First-principles data

tetragonal Co1 Ru5 Ta2 [No. 139]
functional: r2SCAN+rVV10
theoretical band gap: 0.00 eV

α-Al$_{4}$SiC$_{4}$, -0.75% biaxial strain in the (0001) plane
functional: DFT-HSE06
theoretical band gap: 1.92 eV
experiment: unstrained Al4SiC4 (hexagonal, P63mc): band gap = 2.4 eV (single crystal, UV-Vis-NIR transmittance)

monoclinic Ge1 S1 Se1 [No. 10]
functional: rVV10
theoretical band gap: 0.00 eV

triclinic Ag1 O3 Se1 [No. 2]
functional: HSE06+D3(BJ)
theoretical band gap: 0.60 eV

orthorhombic O1 Se1 Si1 [No. 24]
functional: DD-PBE0
theoretical band gap: 4.34 eV

AgMg2GaO4 [I-42m]
functional: DFT-HSE06
theoretical band gap: 2.44 eV

chalcopyrite lithium thioindate [No. 122]
functional: DFT (LDA)
theoretical band gap: 2.04 eV
experiment: LiInS2 (Pna21): band gap = 3.56 eV (298 K)

Nb3Co2Cu [P-3m1], +2% uniaxial strain along [11-20]
functional: DFT-HSE06
theoretical band gap: 0.00 eV

tetragonal K2 Li2 S1 Se1 [No. 99]
functional: optB88-vdW
theoretical band gap: 2.85 eV

rhombohedral Cd4 Hg1 S3 Te2 [No. 160]
functional: rev-vdW-DF2
theoretical band gap: 0.00 eV

tetragonal silver(II) oxide
functional: DFT-HSE06
theoretical band gap: 0.91 eV
experiment: AgO (monoclinic, P21/c): band gap = 0.7 eV

tetragonal Co1 In1 Sn4 [No. 123]
functional: DFT-PBEsol
theoretical band gap: 0.00 eV

rhombohedral Bi1 P3 [No. 146]
functional: DFT-PBEsol
theoretical band gap: 0.43 eV

rhombohedral Bi1 Lu2 O6 Sb1 [No. 146], +1% biaxial strain in the (0001) plane, other dimensions held
functional: DFT-HSE06
theoretical band gap: 4.07 eV

hexagonal Ca1 Cu2 Ga3 [No. 191]
functional: HSE03
theoretical band gap: 0.00 eV

Hf4RhAg [P4/mmm]
functional: HSEsol
theoretical band gap: 0.00 eV